First-principles data

rutile O2Sn (P4_2/mnm, No. 136), [110] axis strained uniaxially by +0.8%; rVV10; volume 12.8 Å³ per atom; vs experiment: unstrained O2Sn (P42/mnm): volume = 11.92 Å³/atom (diffraction)
Bi2O2S (Pnnm, No. 58), biaxially strained by +1% in the (100) plane; PET-OMat-S (machine-learned potential); volume 18.6 Å³ per atom
Sc2TiSbO6 (R3); r²SCAN (remark: doubtful); electron effective mass 3.21 electron masses
FePt (R-3m); SCAN+rVV10; density of states within about 0.2 eV of the Fermi level 0.716 states/eV per atom; mean Fermi velocity 4.914 10⁵ m/s; spin polarisation near the Fermi level -54.84 %; largest spin moment on one atom 3.076 μB; energy relative to the P4/mmm structure 179.5 meV/atom; vs experiment: FePt (CuAuI type, P4/mmm): ordered moment = 2.8 μB (for Fe, 300 K, atomically ordered)